Hf-Au-Al compound Hf2AuAl (space group I4/mmm) / DFT-PBEsol / mean atomic volume: 18.2 Å^3/atom
Nb-W-Co compound NbWCo10 (space group P312), at 4.5 GPa / SevenNet-0 (machine-learned potential) / mean atomic volume: 11.5 Å^3/atom
cadmium lead arsenide CdPbAs2 (space group I-42d) / PET-MAD-S 1.6 (machine-learned potential) / mean atomic volume: 29.9 Å^3/atom
GeSi10C5 (space group P3m1), at 16 GPa / GFN1-xTB (tight binding) / mean atomic volume: 12.4 Å^3/atom
HfSnSe2Te2 (space group Pm), -1% biaxial strain in the (001) plane / r2SCAN+D3(BJ) / mean atomic volume: 29.1 Å^3/atom
Pu4As3P (space group Pm-3m) / TM / mean atomic volume: 23.6 Å^3/atom
SiGeSb2Se6 (space group R-3), R-3 order with 100% unlike pairs / BEEF-vdW / mean atomic volume: 29.7 Å^3/atom
LaSO (space group Cmce), -1.2% biaxial strain in the (010) plane / PET-OMAD-S (machine-learned potential) / mean atomic volume: 19.0 Å^3/atom; vs measured: unstrained LaSO (Cmce): volume = 19.43 Å³/atom (diffraction)
ZrSiSe4 (space group I4_1/amd) / DFT-r2SCAN / mean atomic volume: 25.0 Å^3/atom
Fe-Pt-Ni compound Fe6PtNi (space group Fm-3m) / EAM (force field) / mean atomic volume: 11.7 Å^3/atom
Ni5SnS2 (space group I4/mmm) / rev-vdW-DF2 / mean atomic volume: 14.4 Å^3/atom
nickel platinum telluride NiPt3Te4 (space group Fmmm) / SevenNet-l3i5 (machine-learned potential) / mean atomic volume: 26.1 Å^3/atom